DFT results

| compound | symmetry | system | functional | remark | result | lab value |
|---|---|---|---|---|---|---|
| trigonal Cd3S2Se | P-3m1 | - | DFT (LDA) | - | bulk modulus K 88 GPa | - |
| trigonal Hf2CN | P-3m1 | - | DFT (PBE) | - | V/N 12.2 Å³ per atom | - |
| orthorhombic Al2SnO5 | Pnma | - | SevenNet-l3i5 (machine-learned potential) | - | wavenumber of the lowest-lying optical phonon at the Brillouin zone centre (negative if imaginary) -78.42 cm⁻¹ | - |
| rhombohedral NiAgCu2 | R3m | - | EAM (force field) | - | bulk modulus K 117 GPa | - |
| cubic Al4AsP3 | P-43m | +0.75% biaxial strain in the (111) plane | GFN1-xTB (tight binding) | - | strain energy Es 1.085 meV per atom; average in-plane stress (tensile positive) 1.053 GPa | - |
| orthorhombic BaSrZr2O6 | Pmm2 | -2% uniaxial strain along [100] | PET-OMat-S (machine-learned potential) | - | V/N 14.7 Å³ per atom | - |
| rhombohedral TiTaCN | R3m | at 6 GPa | DFT (LDA) | - | density of states within about 0.2 eV of the Fermi energy 0.314 states/eV per atom; Fermi velocity averaged over the Fermi surface 7.088 10⁵ m/s | - |
| HgBi2O6 | P42/mnm | - | DFT (PBE) | doubtful | ΔEf -0.57 eV per atom | - |
| CaH2O2 | - | free-standing 2D crystal | PBEsol+U | - | direction-averaged hole mass mh (harmonic mean) 1.252 m0 | - |
| tetragonal Bi2FeAlO6 | P4/mmm | - | LAK | - | calculated band gap 0.00 eV | - |
| hexagonal CoFe | P-6m2 | - | WC | doubtful | calculated band gap 0.00 eV | CoFe (phase not stated): band gap = 0 eV (metallic, no gap) |
| HfSiC2 | P3m1 | - | SevenNet-0 (machine-learned potential) | - | ΔEf -0.20 eV per atom | - |
| orthorhombic SnSi2Ge3 | Imm2 | +1% uniaxial strain along [001] | DFT (PBEsol) | - | wavenumber of the lowest-lying optical phonon at the Brillouin zone centre (negative if imaginary) 61.61 cm⁻¹ | - |
| LuGa2AlO6 | Cm | -3% biaxial strain in the (001) plane | PBE+D3(BJ) | - | strain energy Es 17.71 meV per atom; average in-plane stress (tensile positive) -7.673 GPa | - |
| hexagonal MoAl5 | P6322 | - | optB86b-vdW | - | V/N 15.3 Å³ per atom | volume = 15.43 Å³/atom (diffraction) |
| LiBaB3S6 | Cc | +3% biaxial strain in the (001) plane | DFT (PBE) | - | maximum distance from B to its first-shell neighbors 1.840 angstrom; strain component in the direction normal to (001) -3.287 % | - |